Simulation summary

## defect stannite ZnIn<sub>2</sub>Se<sub>4</sub> (101) surface (space group I-42m), d<sub>slab</sub> = 15.7 Å
PBE+D3 results
computed smallest direct gap: 0.850 eV
measured: ZnIn2Se4 (I-42m): band gap 1.82 eV (film, 293 K, optical absorption)

## SnGe (space group P63mc)
r2SCAN results
remark: doubtful
density of states within about 0.2 eV of the Fermi level: 0.016 states/eV per atom